YPtSb (F-43m), on the r2SCAN structure | DD-RSH-CAM | calculated lowest direct bandgap 0.76 eV; vs measured: band gap 0.16 eV (high-temperature resistivity)
KPb2Cl5 (potassium lead chloride) (P21/c, #14) | revPBE+D3 (remark: it relaxed far from the starting structure) | atomic volume 27.5 Å^3/atom; vs measured: volume 27.44 Å³/atom (diffraction)